DFT results

optPBE-vdW predicts that Sn on the Te site (Sn(Te)) in 1T-NbTe2 (doped with 12.5% tin) has a density of states within about 0.4 eV of the Fermi level of 0.663 states/eV per atom. BLYP predicts that Ti5Mo3 intermetallic in Pmm2 has a density of states within about 0.4 eV of the Fermi level of 1.466 states/eV per atom. SOGGA11 gives Co on the Fe site (Co(Fe)) (12-fold site) in Fe5Al8 intermetallic in I-43m (1 out of 10) a density of states within about 0.4 eV of the Fermi level of 0.625 states/eV per atom, a spin polarisation near the Fermi level of -47.54 %, a net spin moment of the cell of 13.08 μB and a largest spin moment on one atom of 1.738 μB. optPBE-vdW predicts that the ruthenium palladium germanide RuPd3Ge4 in Pm has a density of states within about 0.4 eV of the Fermi level of 0.369 states/eV per atom. SCAN+rVV10 predicts that the rhodium silicide Rh2Si in Pnma has a density of states within about 0.4 eV of the Fermi level of 0.631 states/eV per atom. HSE12s gives a neutral Hf vacancy (V(Hf)) in a sheet of hafnium zirconium niobium sulfide HfZrNbS6 (36-atom supercell) a density of states within about 0.4 eV of the Fermi level of 0.002 states/eV per atom. BEEF-vdW predicts that CaZn2GaAl intermetallic in I-4m2 has a density of states within about 0.4 eV of the Fermi level of 0.346 states/eV per atom. DFT (PBEsol) gives WV2O6 in P42/mnm a density of states within about 0.4 eV of the Fermi level of 0.564 states/eV per atom, a spin polarisation near the Fermi level of 46.05 % and a largest spin moment on one atom of 1.285 μB. When it is measured, the ordered moment is 0.9 μB (for V, neutron powder diffraction). mBEEF gives ZrV2Mn intermetallic in Immm a density of states within about 0.4 eV of the Fermi level of 0.979 states/eV per atom. MS-PBEl gives RhInBi in F-43m a density of states within about 0.4 eV of the Fermi level of 0.437 states/eV per atom. DFT (PBEsol) predicts that the yttrium iron arsenide YFe4As2 in P42/mnm has a density of states within about 0.4 eV of the Fermi level of 1.059 states/eV per atom, a spin polarisation near the Fermi level of -11.36 % and a largest spin moment on one atom of 0.667 μB. HISS gives Sn on the Te site (Sn(Te)) (next to 1 Ti and 2 Zr) in zirconium titanium telluride ZrTiTe4 in P2/m (1 out of 16) a density of states within about 0.4 eV of the Fermi level of 0.341 states/eV per atom. DFT (r2SCAN) gives VGa2Al8 intermetallic in P-1 a density of states within about 0.4 eV of the Fermi level of 0.393 states/eV per atom. r²SCAN+SOC gives a neutral Pt vacancy (V(Pt)) (site 1 of 3) in calcium platinum zinc silicide Ca2Pt4ZnSi3 in P-4m2 (40-atom supercell) a density of states within about 0.4 eV of the Fermi level of 0.455 states/eV per atom. DFT (PBEsol) gives a neutral Ca vacancy (V(Ca)) in barium calcium nitride BaCaN4 in C2 (24-atom supercell) a density of states within about 0.4 eV of the Fermi level of 0.453 states/eV per atom. DFT (r2SCAN) predicts that Cd substituting for Ga (site 2 of 5) in Ba2CuGa7 in Cmm2 (1 in 21) (remark: doubtful) has a density of states within about 0.4 eV of the Fermi level of 0.343 states/eV per atom. r²SCAN+D3(BJ)-ATM gives a neutral Ag-on-In antisite (Ag(In)) (site 1 of 2) in AgIn intermetallic in P6/mmm (36-atom supercell) a density of states within about 0.4 eV of the Fermi level of 0.333 states/eV per atom. OFR2 predicts that Bi substituting for Ta in TiTaW6 in P4/mmm (1 in 4) has a density of states within about 0.4 eV of the Fermi level of 0.615 states/eV per atom. hybrid DFT (HSE06) gives AsAu5Ba2Sb2 in P-4m2 (remark: doubtful) a density of states within about 0.4 eV of the Fermi level of 0.264 states/eV per atom. DFT-LDA predicts that Co on the Cu site (Co(Cu)) (site 3 of 4) in AgCu4 intermetallic in P4/nmm (doped with 12.5% cobalt) has a density of states within about 0.4 eV of the Fermi level of 0.508 states/eV per atom, a spin polarisation near the Fermi level of -39.70 %, a net spin moment of the cell of 1.439 μB and a largest spin moment on one atom of 1.508 μB. DFT (PBEsol) predicts that the neutral Au self-interstitial (Au(i)) in Au3Ag7Zn intermetallic in P3 (33-atom supercell) (remark: doubtful) has a density of states within about 0.4 eV of the Fermi level of 0.250 states/eV per atom. DFT (PBEsol) predicts that the titanium bismuth gallium nitride Ti7BiGa4N4 in Cm (two dopants in close proximity) has a density of states within about 0.4 eV of the Fermi level of 0.462 states/eV per atom and an interaction energy of the pair (negative for attraction) of -2.439 eV. SCAN gives AuIrMg4RhRu in P2/m a density of states within about 0.4 eV of the Fermi level of 0.676 states/eV per atom. r²SCAN+SOC predicts that Sc6P2S3O in P-1 has a density of states within about 0.4 eV of the Fermi level of 0.388 states/eV per atom.